Simulation summary

| crystal | space group | case | theory | remark | result | expt. |
|---|---|---|---|---|---|---|
| trigonal Cd3Se2Te | P3m1 | (11-20)-oriented surface, 6.6 Å thick | HSEsol | - | electron affinity 3.82 eV | - |
| YScN2 | P4/mmm | - | PET-OMat-S+D3(BJ) (machine-learned potential) | - | bulk modulus 175 GPa | - |
| cubic lead difluoride | Fm-3m | barium-for-lead substitution, 1 out of 8 | PBE0@PBE | - | calculated widest gap near the Fermi level 6.668 eV; calculated gap between filled and empty levels 6.668 eV | undoped PbF2 (cubic, Fm-3m): band gap = 5.0 eV |
| 2H-tungsten(IV) telluride | - | - | AM05 | - | calculated band gap 0.75 eV | WTe2 (1T' monolayer, Pmn21): band gap = 0.06 eV (monolayer, film, ARPES) |
| Na5CuSb2 | R-3m | - | PBEsol | - | mean electron effective mass 0.47 m_e | - |
| tetragonal ordered Hf0.25Ti0.75O2 | I-42m | - | PBE | doubtful: it includes the strain energy of another functional's geometry | formation energy -3.09 eV/atom | - |
| CrPtTe2 | P-3m1 | - | LDA | doubtful: it includes the strain energy of another functional's geometry | formation energy 0.02 eV/atom | - |
| Td-tungsten(IV) selenide | - | sheet, 2-layer stack | PBE+D3(BJ) | - | mean distance to the nearest neighbour 2.548 Å; height between the outermost atoms 10.10 Å; mean spacing of the layers 6.322 Å | - |
| zinc-blende gallium monoarsenide | - | (110)-oriented surface, 4.0 Å thick | PBEsol | - | surface energy 0.56 J/m2 | surface energy = 0.86 J/m² (zinc-blende, (110) face) |
| trigonal GST225 | - | silicon-for-antimony substitution, 1 out of 8 | PBE | doubtful: it includes the strain energy of another functional's geometry | substitution energy 0.61 eV | - |
| In2GaAs2Sb | P3m1 | (11-20) surface, 6.5 Å film | PBEsol | - | electron affinity 4.59 eV | - |
| monoclinic ordered Sc0.6In0.4N | C2/m | - | HSE06 | - | calculated smallest direct gap 2.651 eV | - |
| hexagonal MoTaC2 | P-6m2 | - | LDA | - | calculated band gap 0.00 eV | - |
| Ta2WMoS8 | Pmm2 | neutral Ta vacancy (site 2 of 2), 24-atom cell | LDA | - | density of states within about 0.4 eV of the Fermi level 0.543 states/eV per atom | - |
| SnGeSb4Te8 | Cm | sheet, 1 layer | PBE+D3(BJ) | doubtful | ionization energy 4.95 eV | - |
| GeSi7 | Pm | - | PBEsol | - | calculated widest gap near the Fermi level 0.205 eV; calculated gap between filled and empty levels 0.205 eV | - |